* Ba2CaAs2 in Cmc21: GGA-PBEsol hole mass (harmonic mean over directions) 0.455 m_e
* cubic BaTiO₃ in No. 221, -0.5% strain applied along the [110] axis: r²SCAN volume 12.7 Å³ per atom [lab value: unstrained BaTiO3 (Pm-3m): volume = 12.87 Å³/atom (diffraction)]
* Hf₂TiS₃Se₃, two-dimensional crystal: HSE ionization potential 6.12 eV
* MgAl2HfO6 in Imm2: GGA-PBE calculated smallest direct gap 3.977 eV